Task: estimate the HSE06@PBE result for fergusonite LaNbO4 in C2/c (+1% biaxial strain in the (010) plane).
Answer: calculated energy band gap 5.6 eV
In experiments on LaNbO4 (C2/c), the optical gap is 4.35 eV (from a fit that allows for excitons, at an unstated temperature, by diffuse reflectance, on a powder).

Q: What does GGA-PBE give for AgNiF$_{4}$ in Cmmm?
A: The mean NN distance is 1.983 Å, the unit-cell parameter a is 7.212 Å and the c lattice constant is 3.099 Å.

Task: estimate the GGA-PBEsol result for In$_{5}$AlN$_{6}$ in P31m.
Answer: polycrystalline shear modulus in the Voigt-Reuss-Hill approximation 62.20 GPa, aggregate Young's modulus Y (VRH) 163.3 GPa, second-order elastic constant C$_{11}$ 235.3 GPa, second-order elastic constant C$_{12}$ 110.7 GPa and second-order elastic constant C$_{13}$ 92.47 GPa

Q: What does HSE give for ordered In$_{0.5}$Ga$_{0.5}$P$_{0.75}$As$_{0.25}$ in R3m (uniaxial strain ∥ [0001]: +1%)?
A: The calculated energy band gap is 1.0 eV.

Q: What does WC give for CsBr in Fm-3m (keeping the CsI lattice)?
A: The calculated minimum direct band gap is 4.181 eV.
Experiment gives unstrained CsBr (Pm-3m) a band gap of 7.3 eV.

Q: What does r²SCAN give for Mg$_{3}$SiGe$_{2}$N$_{6}$ in P31m (P31m site ordering, fraction of unlike pairs = 33%) (remark: doubtful: it includes the strain energy of another functional's geometry)?
A: The total energy with respect to the P31m configuration with 67% unlike-atom pairs is 9.459 meV per atom.

Task: estimate the LAK result for antifluorite Li$_{2}$O ((111) in-plane biaxial strain of +1%) (remark: doubtful).
Answer: frequency of the lowest Γ-point optical mode (negative values denote imaginary frequencies) 389.4 1/cm

Task: estimate the GGA-PBEsol result for cubic AlN in F-43m ((111) in-plane biaxial strain of +0.75%) (remark: without LO-TO splitting).
Answer: highest phonon wavenumber at q = 0 (without LO–TO splitting) 645 1/cm
When AlN (F-43m) is measured, the highest zone-centre phonon is 646 cm⁻¹ (film, infrared spectroscopic ellipsometry).

Task: estimate the HSEsol result for a sheet of SnSSe.
Answer: calculated energy band gap 0.7 eV

Q: What does GGA-PBEsol give for AgTaO$_{3}$ in R-3c (uniaxial strain ∥ [0001]: +0.75%)?
A: The unit-cell parameter a is 5.463 Å, the c lattice constant is 13.92 Å, the calculated density is 9.324 g/cm³, the mean NN distance is 2.066 Å, the shortest bond length from Ta to its first coordination sphere is 1.994 Å and the longest Ta bond length in the first coordination shell is 1.994 Å.
As measured, unstrained AgTaO3 (perovskite type) has a density of 9.244 g/cm³ (X-ray cell volume).

Q: What does LDA give for rock-salt SnSe in Fm-3m?
A: The polycrystalline shear modulus in the Voigt-Reuss-Hill approximation is 36.44 GPa, the aggregate Young's modulus Y (VRH) is 90.82 GPa, the second-order elastic constant C$_{11}$ is 157.5 GPa, the second-order elastic constant C$_{12}$ is 10.73 GPa, the second-order elastic constant C$_{44}$ is 21.86 GPa and the Poisson's ratio ν$_{H}$ in the Hill approximation is 0.246.
Experiment gives SnSe (Pnma) a shear modulus of 9.7 GPa (ultrasonic pulse echo) and a Poisson's ratio of 0.37 (ultrasonic pulse echo). Experiment gives SnSe (α, Pnma) a Young's modulus of 39 GPa.

Task: estimate the GGA-PBE result for BaSi in Cmcm (at 1 GPa).
Answer: frequency of the lowest Γ-point optical mode (negative values denote imaginary frequencies) 74.90 1/cm

Q: What does PET-MAD-S 1.6 (machine-learned potential) give for 2H-GaSb (shear strain of +2.25% between the [1-100] and [11-20] directions)?
A: The strain energy is 1.339 meV per atom and the shear component of the stress tensor is 0.696 GPa.

Q: What does PBE+D3(BJ) give for TiSnSe$_{4}$ in P-3m1 ((0001) in-plane biaxial strain of +1.5%)?
A: The unit-cell parameter a is 3.735 Å, the c lattice constant is 11.67 Å, the calculated density is 5.680 g/cm³, the mean NN distance is 2.649 Å, the shortest bond length from Sn to its first coordination sphere is 2.699 Å and the longest Sn bond length in the first coordination shell is 2.699 Å.

Q: What does GGA-PBE give for ZrNiSi$_{2}$ in P4/mmm?
A: The V/N is 15 Å^3/atom.

Q: What does GLLB-SC give for TiSiC$_{2}$ in P3m1 (under an applied pressure of 3 GPa)?
A: The calculated energy band gap is 2.0 eV.

Task: estimate the WC result for wurtzite LiCl.
Answer: V/N 21 Å^3/atom
Experiment gives LiCl (Fm-3m) a volume of 17.00 Å³/atom (diffraction).

Q: What does PET-OMAD-S (machine-learned potential) give for Pb$_{3}$S$_{2}$Se in I4/mmm (+1.5% axial strain along [001] at fixed cross-section)?
A: The strain energy is 2.289 meV per atom and the uniaxial normal stress (compression negative) is 1.775 GPa.

Q: What does PBEsol+D3(BJ) give for Cu2SnS3 in Cc (remark: doubtful: it includes the strain energy of another functional's geometry)?
A: The heat of formation is -0.4 eV atom⁻¹.
Experimentally, Cu2SnS3 (Cc) has a formation enthalpy of -263.8 kJ/mol (powder, measured enthalpy of 2CuS + SnS reaction).

Q: What does GGA-PBEsol give for EuZn$_{2}$PAs in P3m1?
A: The heat of formation is -0.7 eV atom⁻¹.

Task: estimate the GW (G0W0@PBEsol) result for ordered Mg$_{0.75}$Zn$_{0.25}$O in Pm-3m (shear strain of +1.5% between the [001] and [110] directions).
Answer: calculated minimum direct band gap 5.475 eV

Q: What does MS2 give for LuIn$_{3}$ in Pm-3m (remark: doubtful)?
A: The average Fermi velocity is 7.095 10⁵ m/s.

Task: estimate the MACE-MPA-0 (machine-learned potential) result for Zn$_{4}$Te$_{3}$O in Cm.
Answer: heat of formation -0.6 eV atom⁻¹

Task: estimate the GGA-PBEsol result for ordered Hf$_{0.5}$Ti$_{0.5}$O$_{2}$ in P2$_{1}$ ((001) biaxial strain, ε$_{∥}$ = +1.6%, ε$_{⊥}$ = 0).
Answer: strain energy 7.827 meV per atom and avg. in-plane stress (+ = tension) 7.559 GPa